| Formula | Space group | Theory | Remark | Result | experiment |
|---|---|---|---|---|---|
| 6H-perovskite LiBa3Ir2O9 | - | r2SCAN meta-GGA | the magnetic order is undecided | highest magnetic moment on any atom 0.81 Bohr magnetons; saturation magnetization 0.00 T | - |
| CoIr | Pmma | r2SCAN meta-GGA | - | highest magnetic moment on any atom 2.00 Bohr magnetons; saturation magnetization 0.00 T; abs(P(EF)) 0.00 %; energetic preference for ferromagnetism over the lowest-lying alternative ordering -21 meV per magnetic atom | - |
| Li7W5O16 | P1 | r²SCAN+U | - | highest magnetic moment on any atom 0.31 Bohr magnetons; saturation magnetization 0.00 T; energetic preference for ferromagnetism over the lowest-lying alternative ordering -1 meV per magnetic atom | - |
| FeB2 | Pmmn | r2SCAN meta-GGA | - | highest magnetic moment on any atom 0.46 Bohr magnetons; saturation magnetization 0.00 T; abs(P(EF)) 0.00 %; energetic preference for ferromagnetism over the lowest-lying alternative ordering -14 meV per magnetic atom | - |
| Hg8Zn3CoSe12 | P1 | r²SCAN+rVV10 | - | highest magnetic moment on any atom 2.33 Bohr magnetons; saturation magnetization 0.00 T; energetic preference for ferromagnetism over the lowest-lying alternative ordering -11 meV per magnetic atom | - |
| MgMnHf2O6 | R3 | r²SCAN+U | - | highest magnetic moment on any atom 4.22 Bohr magnetons; saturation magnetization 0.00 T; energetic preference for ferromagnetism over the lowest-lying alternative ordering -3 meV per magnetic atom | - |
| cubic SrFeO3 | - | BEEF-vdW | - | highest magnetic moment on any atom 2.81 Bohr magnetons; saturation magnetization 0.72 T; abs(P(EF)) 21 %; energetic preference for ferromagnetism over the lowest-lying alternative ordering 64 meV per magnetic atom | ordered moment 2.96 μB (for Fe, at 2 K, by neutron diffraction, on a single crystal), saturation moment per atom 0.7 μB (in a saturating field, 4 K, pulsed-field magnetization along [111]) |
| Dy3OsSi3 | C2/m | r2SCAN meta-GGA | 4f moments left out; the magnetic order is undecided | highest magnetic moment on any atom 0.09 Bohr magnetons; saturation magnetization 0.04 T; abs(P(EF)) 38 % | - |
| Ca4MnO6 | R-3c | r2SCAN meta-GGA | - | highest magnetic moment on any atom 2.49 Bohr magnetons; saturation magnetization 0.00 T; energetic preference for ferromagnetism over the lowest-lying alternative ordering -4 meV per magnetic atom | - |
| Ba3Fe10SnO20 | C2/m | r2SCAN meta-GGA | - | highest magnetic moment on any atom 3.84 Bohr magnetons; saturation magnetization 0.00 T; energetic preference for ferromagnetism over the lowest-lying alternative ordering -389 meV per magnetic atom | - |
| Ta2Ru | I4/mmm | r2SCAN meta-GGA | - | highest magnetic moment on any atom 0.23 Bohr magnetons; saturation magnetization 0.05 T; abs(P(EF)) 42 %; energetic preference for ferromagnetism over the lowest-lying alternative ordering 6 meV per magnetic atom | - |
| MnCr2Se4 | C2/m | r²SCAN+rVV10 | - | highest magnetic moment on any atom 4.27 Bohr magnetons; saturation magnetization 0.00 T; energetic preference for ferromagnetism over the lowest-lying alternative ordering -17 meV per magnetic atom | - |
| Sc7Al8WF48 | R-3 | r2SCAN meta-GGA | the magnetic order is undecided | highest magnetic moment on any atom 1.49 Bohr magnetons; saturation magnetization 0.04 T; energetic preference for ferromagnetism over the lowest-lying alternative ordering 0.0 meV per magnetic atom | - |
| Pa3Mn2Al3 | Cmcm | r2SCAN meta-GGA | - | highest magnetic moment on any atom 3.33 Bohr magnetons; saturation magnetization 0.28 T; abs(P(EF)) 42 %; energetic preference for ferromagnetism over the lowest-lying alternative ordering 4 meV per magnetic atom | - |
| Gd2Cu | I4/mmm | r2SCAN meta-GGA | - | highest magnetic moment on any atom 7.36 Bohr magnetons; saturation magnetization 2.47 T; abs(P(EF)) 10 %; energetic preference for ferromagnetism over the lowest-lying alternative ordering 31 meV per magnetic atom | - |
| LaMn3Ga4O12 | Im-3 | r²SCAN+U | - | highest magnetic moment on any atom 3.37 Bohr magnetons; saturation magnetization 0.00 T; energetic preference for ferromagnetism over the lowest-lying alternative ordering -15 meV per magnetic atom | - |
| Sr2CuCrO3S | P4/nmm | r²SCAN+rVV10 | - | highest magnetic moment on any atom 2.23 Bohr magnetons; saturation magnetization 0.00 T; energetic preference for ferromagnetism over the lowest-lying alternative ordering -15 meV per magnetic atom | - |
| CrMnB3 | Cmcm | r2SCAN meta-GGA | - | highest magnetic moment on any atom 2.69 Bohr magnetons; saturation magnetization 0.00 T; abs(P(EF)) 0.00 %; energetic preference for ferromagnetism over the lowest-lying alternative ordering -44 meV per magnetic atom | - |
| La2CoO4 | P42/ncm | HSE06 hybrid DFT | - | highest magnetic moment on any atom 2.51 Bohr magnetons; saturation magnetization 0.00 T; energetic preference for ferromagnetism over the lowest-lying alternative ordering -67 meV per magnetic atom | La2CoO4 (phase not stated): ordered moment 2.9 μB (single crystal, for Co, same in both magnetic phases, not corrected for zero-point reduction, neutron diffraction) |
| CaVO2 | R-3m | r²SCAN+rVV10 | - | highest magnetic moment on any atom 2.11 Bohr magnetons; saturation magnetization 0.00 T; energetic preference for ferromagnetism over the lowest-lying alternative ordering -186 meV per magnetic atom | - |
| GdSb2 | Cmce | r²SCAN+rVV10 | - | highest magnetic moment on any atom 7.10 Bohr magnetons; saturation magnetization 0.00 T; abs(P(EF)) 0.00 %; energetic preference for ferromagnetism over the lowest-lying alternative ordering -14 meV per magnetic atom | - |
| La24Al7VO48 | Cm | HSE06 hybrid DFT | the magnetic order is undecided | highest magnetic moment on any atom 1.43 Bohr magnetons; saturation magnetization 0.02 T | - |
| La2NiSnO6 | P2_1/c | r2SCAN meta-GGA | - | highest magnetic moment on any atom 1.65 Bohr magnetons; saturation magnetization 0.00 T; energetic preference for ferromagnetism over the lowest-lying alternative ordering -7 meV per magnetic atom | - |
| Lu6In5CrO18 | Cm | r²SCANh | the magnetic order is undecided | highest magnetic moment on any atom 2.39 Bohr magnetons; saturation magnetization 0.09 T; energetic preference for ferromagnetism over the lowest-lying alternative ordering 0.0 meV per magnetic atom | - |
| Mn3Fe9Co | P1 | r2SCAN meta-GGA | - | highest magnetic moment on any atom 3.26 Bohr magnetons; saturation magnetization 2.13 T; abs(P(EF)) 28 % | - |
| U3Pt5Si | Ima2 | r2SCAN meta-GGA | the magnetic order is undecided | highest magnetic moment on any atom 2.15 Bohr magnetons; saturation magnetization 0.48 T; abs(P(EF)) 34 %; energetic preference for ferromagnetism over the lowest-lying alternative ordering 0.0 meV per magnetic atom | - |
| In12V3ReO28 | Imm2 | r2SCAN meta-GGA | - | highest magnetic moment on any atom 0.39 Bohr magnetons; saturation magnetization 0.00 T; energetic preference for ferromagnetism over the lowest-lying alternative ordering -4 meV per magnetic atom | - |
| CaFe2O6 | P-31m | r2SCAN meta-GGA | - | highest magnetic moment on any atom 2.30 Bohr magnetons; saturation magnetization 0.00 T; energetic preference for ferromagnetism over the lowest-lying alternative ordering -81 meV per magnetic atom | - |
| FeRh4Si2 | R-3m | r2SCAN meta-GGA | the magnetic order is undecided | highest magnetic moment on any atom 3.29 Bohr magnetons; saturation magnetization 0.52 T; abs(P(EF)) 2 %; energetic preference for ferromagnetism over the lowest-lying alternative ordering 2 meV per magnetic atom | - |
| Rb8Li8Mg7MoO16 | P1 | r2SCAN meta-GGA | - | highest magnetic moment on any atom 0.91 Bohr magnetons; saturation magnetization 0.00 T; energetic preference for ferromagnetism over the lowest-lying alternative ordering -1 meV per magnetic atom | - |
| Dy13Tl2 | P-1 | r2SCAN meta-GGA | 4f moments left out; the magnetic order is undecided | highest magnetic moment on any atom 0.18 Bohr magnetons; saturation magnetization 0.00 T; abs(P(EF)) 0.00 %; energetic preference for ferromagnetism over the lowest-lying alternative ordering -2 meV per magnetic atom | - |
| HoMn2Ge2 | I4/mmm | r2SCAN meta-GGA | 4f moments left out | highest magnetic moment on any atom 3.49 Bohr magnetons; saturation magnetization 0.00 T; abs(P(EF)) 0.00 %; energetic preference for ferromagnetism over the lowest-lying alternative ordering -53 meV per magnetic atom | - |